Calculated properties

A15 GeNb3 in Pm-3n; r2SCAN; density ρ 8.57 g/cm³; energy above the convex hull of competing phases 50 meV per atom; cohesion energy 6.11 eV/atom; total DOS at the Fermi energy 1.33 per eV per atom; vs expt.: density = 8.47 g/cm³ (β-W type, X-ray density)
AgCsS3Th in Cmcm, temperature: 300; HSE06; lattice thermal conductivity along the most conductive direction at 300 K from the Boltzmann transport equation with HSE06 2.63 W m-1 K-1; average lattice thermal conductivity without isotope scattering at 300 K from the Boltzmann transport equation using HSE06 1.52 W m-1 K-1; four-phonon scattering rate normalized to the total rate for heat-carrying phonons at 300 K (BTE at the HSE06 level) 21.0 %; phonon mean free path at 50% cumulative lattice thermal conductivity at 300 K (BTE, HSE06) 10.9 nm; HSE06 lattice thermal conductivity in the a direction at 300 K from the phonon BTE 2.63 W m-1 K-1; bb component of the lattice thermal conductivity tensor at 300 K (BTE with HSE06 force constants) 0.45 W m-1 K-1
6H-BaO3Ti; r2SCAN; mean atomic volume 13.2 A^3/atom; vs expt.: volume = 13.21 Å³/atom (296 K, diffraction)
Ca3Co2O6 in R-3c; r2SCAN; bulk modulus B 146 GPa; vs expt.: bulk modulus = 154 GPa (powder, 295 K, synchrotron XRD in a diamond anvil cell to 32 GPa)
In12La4Pt in Im-3m; r2SCAN; Drude plasma frequency calculated with r2SCAN 3.07 eV; line resistivity at 8 nm linewidth and 300 K (square cross-section, r2SCAN) 65.7 μΩ cm; phonon contribution to the resistivity at 77 K (Ziman formula, r2SCAN meta-GGA) 6.48 μΩ cm; Drude relaxation time at 300 K 16.6 fs; phonon-limited (1/ρ)(dρ/dT) at T = 300 K from r2SCAN 0.345 % per K; maximum-to-minimum directional resistivity ratio from the r²SCAN functional 1.00
B2 AlTi (100) surface in Pm-3m; r2SCAN; surface energy 1.93 J m⁻²
Tl3AuO6 in P-1; r²SCANh; total magnetic moment per atom 0.00 μB per atom
hafnon (HfO4Si); HSE06; theoretical lowest direct bandgap 7.68 eV
BaTi2O5 in Pnma; DD-RSH-CAM with spin-orbit coupling; theoretical band gap 6.02 eV; vs expt.: BaTi2O5 (C2): band gap = 3.4 eV (single crystal, optical absorption edge)
KSi in I4_1/acd; HSE06; theoretical band gap 1.76 eV
RhSSb in P2_13; HSE06 with spin-orbit coupling where it matters, at 300 K; m*_DOS,e (HSE06) 4.51 m_e
As4CdGa4S in Cm, gap: own, wavelength: 589, thickness: 500; r2SCAN; theoretical absorption onset offset E_onset − Eg 0.12 eV; theoretical Kane parameter Ep for the transition across the lowest direct bandgap 5.19 eV; index of refraction n for 589 nm light 3.48; birefringence Δn at 589 nm 0.045